Calculated properties

rutile hafnium(IV) oxide in No. 136 by PBEsol => computed bandgap energy 3.91 eV [measured: HfO2 (phase not stated): band gap 6.0 eV (gate oxide)]
tetragonal ordered In₀.₆₂₅Ga₀.₃₇₅N in No. 81 by PET-OMAD-S (machine-learned potential) => wavenumber of the lowest-lying optical phonon at the Brillouin zone centre (negative if imaginary) 92.81 cm^-1
CuZn in Pm-3m, on the lattice of AuZn by PET-OMat-S (machine-learned potential) => bulk modulus B 30 GPa [measured: unstrained CuZn (Pm-3m): bulk modulus 116.2 GPa (from measured elastic constants)]
tetragonal AuGaTe₂ in No. 129 by PBEsol (remark: doubtful: it includes the strain energy of another functional's geometry) => enthalpy of formation -0.08 eV per atom
orthorhombic La₃Mo₂N₃O₄ in No. 71 by PBE => enthalpy of formation -2.04 eV per atom
trigonal MgCd₃Zn₂S₆ in No. 156 by GLLB-SC => electron effective mass m* 0.21 m0
SnHgSeTe in Pm by PBE (remark: doubtful) => DOS within ~0.2 eV of EF 0.371 states/eV per atom, average electron speed at the Fermi level 5.642 10⁵ m/s
trigonal CsAu₃O₂ in No. 164 by PBE => computed Eg^dir 1.945 eV
orthorhombic Ta₂O₅ (ditantalum pentoxide) in No. 59, -2.4% equibiaxial strain in (001) by PBEsol => longest Ta–X distance (X = first-shell neighbor) 2.152 angstrom, out-of-plane strain ε⊥ for the (001) orientation 1.641 %
delta′-NbN in P63/mmc by PET-OMAD-S (machine-learned potential) => bulk modulus B 303 GPa [measured: NbN (hexagonal epsilon-NbN, P63/mmc): bulk modulus 360 GPa (powder, synchrotron XRD in diamond-anvil cell)]
InGa5N4As2 in Cm by MACE-MPA-0 (machine-learned potential) => wavenumber of the lowest-lying optical phonon at the Brillouin zone centre (negative if imaginary) 59.95 cm^-1
trigonal ordered GaP₀.₅As₀.₅ in No. 156 by PET-OMat-S+D3(BJ) (machine-learned potential) => elastic modulus C44 35.04 GPa, polycrystalline Poisson's ratio ν (Hill average) 0.253, HV (empirical estimate) 6.502 GPa, isotropic aggregate VP 5.244 km s⁻¹, transverse acoustic velocity vT in polycrystalline form 3.017 km s⁻¹, θD^el 358.6 K
rhombohedral PbMgSSe in No. 160 by PBE => electron effective mass m* 0.38 m0
Cs2YAgCl6 in P4/mmm, P4/mmm order with 33% unlike pairs by PBEsol => ΔE vs. Fm3̄m order 47.93 meV per atom
monoclinic HfSnS₄ in No. 14 by PBE => computed Eg^dir 0.253 eV
rhombohedral NiO (nickelous oxide) in No. 166, +1.5% equibiaxial strain in (0001) by rigid-ion Morse (force field) => strain-induced change in total energy 4.818 meV per atom, mean in-plane stress σ∥ (positive = tensile) 5.463 GPa
MoTaW2 in P4/mmm, on the lattice of TiTaW2 by MS2 => computed bandgap energy 0.00 eV
tetragonal LiSbHf₂O₆ in No. 121 by PBEsol => electron effective mass m* 0.47 m0
B2 potassium iodide by HSE06@PBE => computed Eg^dir 4.597 eV [measured: KI (rocksalt, Fm-3m): band gap 6.0 eV]
WMo in Cmmm, +1% biaxial strain in the (001) plane by PBE => longest Mo–X distance (X = first-shell neighbor) 2.777 angstrom, out-of-plane strain ε⊥ for the (001) orientation -0.900 %
orthorhombic LiC in No. 71, +3% equibiaxial strain in (010) by HSE06@PBE => computed Eg^dir 4.714 eV
trigonal Te in P3221 by vdW-DF2 (remark: doubtful: it relaxed to a cell whose proportions differ from the given one's by over 8%) => atomic volume 41.1 Å³/atom [measured: volume 33.77 Å³/atom (diffraction)]
La2PbSnO6 in R-3, +1% biaxial strain in the (0001) plane by LDA => atomic volume 15.5 Å³/atom
tetragonal Sr₂HfSnO₆ in No. 124 by MS2 (remark: doubtful) => harmonic average of the effective mass of holes over crystal directions 1.889 m0
monoclinic In₄GaAlN₆ in No. 8 by HSE06@PBE => computed Eg^dir 1.621 eV
monoclinic Al₄SnO₈ in No. 12, +0.75% equibiaxial strain in (001) by SevenNet-0 (machine-learned potential) => strain-induced change in total energy 1.228 meV per atom, mean in-plane stress σ∥ (positive = tensile) 2.395 GPa
trigonal BaSr₂O₃ in No. 164, uniaxially strained by -1% along [0001] by SevenNet-l3i5 (machine-learned potential) => wavenumber of the lowest-lying optical phonon at the Brillouin zone centre (negative if imaginary) 66.70 cm^-1
MgCdSn2O6 in R3 by MACE-MPA-0 (machine-learned potential) => atomic volume 12.5 Å³/atom
hexagonal Mn₂PI in No. 187 by PBE+D2 (remark: not the ground state) => computed bandgap energy 0.00 eV
monoclinic ordered W₀.₅Mo₀.₅Te₂ in No. 6 by rVV10 => cell parameter a 6.402 angstrom, b-axis length 3.565 angstrom, unit-cell edge length c 14.24 angstrom, ρ_calc 8.074 g/cm³, average distance from each atom to its closest neighbor 2.791 angstrom, conventional-cell β 90.06 degrees
zincblende aluminum monophosphide, -3% biaxial (110) strain at constant perpendicular cell length by PET-OMat-S (machine-learned potential) (remark: without LO-TO splitting) => highest phonon wavenumber at q = 0 (without LO–TO splitting) 460 cm^-1 [measured: unstrained AlP (F-43m): zone-centre TO phonon 54.6 meV (300 K)]
Na2LiInP2 in P-4m2 by PET-OMAD-S (machine-learned potential) => bulk modulus B 39 GPa